Calculated properties

DFT (PBEsol) predicts that Sc₂Y (space group R3̄m, rhombohedral) has a resistivity from phonons at 300 K (in the basal plane) of 59.51 μΩ cm, a resistivity from phonons at 300 K (along c) of 65.29 μΩ cm, an electron-phonon coupling constant λ of 0.490 and an electrons' mean free path at 300 K of 2.300 nm.

In experiments on NiTa2 (I4/mcm), the volume is 15.69 Å³/atom (diffraction). PET-OMat-S (machine-learned potential) gives CuAl2-type NiTa₂ a volume of 15.6 Å³/atom.

DFT (r2SCAN) predicts that LiRuZn₂ (space group Fm3̄m, cubic) has a density of states within about 0.2 eV of the Fermi level of 0.433 states/eV per atom, a Drude plasma energy (mean over directions) of 5.399 eV and a resistivity times mean free path, ρλ (mean over directions) of 10.47 10⁻¹⁶ Ω m².

DFT (r2SCAN) predicts that ordered Cs₀.₅Rb₀.₅LiZnS₂ (space group C2, monoclinic) has a density of 3.557 g/cm³, a mean distance to the nearest neighbour of 2.603 Å, a lattice constant a of 7.407 Å, a lattice constant b of 11.46 Å, a lattice constant c of 6.341 Å and a β of the conventional cell of 121.5 °.

r2SCAN+D3(BJ) predicts that ordered Hf₀.₅Ti₀.₅S₂ (space group P3̄m1, trigonal) ((0001) biaxial strain, ε = +2.4%) has a strain normal to the (0001) plane of -1.090 %.

DFT (PBEsol) gives C₅HfNb₂Si₂ (space group R3m, rhombohedral) a formation energy of 0.07 eV/atom.

HISS+SOC predicts that As₄CdGeIn₂ (space group I4̄2m, tetragonal) (in the unit cell of CdIn₂SiAs₄) has a computed smallest direct gap of 0.908 eV.

PBEsol+SOC gives Ag₂AuZr (space group I4/mmm, tetragonal) a computed band gap of 0.00 eV.

DFT (PBEsol) gives Mg3HfTi2Ir3Ga3 (space group Imm2) a transverse speed of sound in a polycrystal of 2.378 km/s and an elastic Debye temperature of 320.9 K.

hybrid DFT (HSE06) gives γ-Ni₂O₄Si a lowest optical phonon at the zone centre (negative if imaginary) of 167.0 cm⁻¹.

PET-MAD-S 1.6 (machine-learned potential) predicts that BaCaAg2As2 (space group P-3m1) (+2% biaxial strain in the (11-20) plane) has a lowest optical phonon at the zone centre (negative if imaginary) of 56.95 cm⁻¹.

LAK gives F₆Na₂PbZn (space group Fm3̄m, cubic) (remark: doubtful: it includes the strain energy of another functional's geometry) a formation energy of -2.67 eV/atom.

hybrid DFT (HSE06) gives RuZn₂ (space group P4/mmm, tetragonal) a lowest optical phonon at the zone centre (negative if imaginary) of 91.82 cm⁻¹.

PET-OMAD-S (machine-learned potential) predicts that Br₅ClInLi₂Rb (space group P1, triclinic) (4 GPa) has a volume of 25.8 Å³/atom.

hybrid DFT (HSE06) predicts that Au₂BaPbTe₄ (space group I222, orthorhombic) has a lowest optical phonon at the zone centre (negative if imaginary) of 20.92 cm⁻¹.

PBE0-1/3 predicts that MgPb₃S₅Sn (space group R3m, rhombohedral) (-3.6% [0001] uniaxial strain) has a computed band gap of 1.49 eV.

DFT (PBEsol) predicts that RhCu4Al5 (space group P4/m) has a formation energy of -0.40 eV/atom.

optB88-vdW predicts that AlMgPt₂ (space group I4/mmm, tetragonal) has a density of states within about 0.2 eV of the Fermi level of 0.317 states/eV per atom and a mean Fermi velocity of 8.021 10⁵ m/s.

MS-B86bl gives NbS₃TeV (space group P3m1, trigonal) a magnetic moment of 0.15 μB/atom.

DFT (PBEsol) gives PbTi2O5 (space group Pmmn) (at 4.5 GPa) a volume of 11.5 Å³/atom.

DFT (r2SCAN) predicts that CsHSe (space group P2₁/m, monoclinic) has a volume of 34.3 Å³/atom.

r2SCAN+rVV10+SOC gives F₄Nb (space group I4/mmm, tetragonal) (-1% [100] uniaxial strain) a density of states within about 0.2 eV of the Fermi level of 0.474 states/eV per atom, an energy relative to the unstrained cell of 1.393 meV/atom and a uniaxial stress, positive in tension of -3.299 GPa.

PET-OMAD-S (machine-learned potential) gives C₃MoN₃Nb₅ (space group P3m1, trigonal) a bulk modulus of 302 GPa.

evGW@r2SCAN predicts that ordered In₀.₂₅Ga₀.₇₅SeI (space group P1, triclinic) has a computed band gap of 3.13 eV.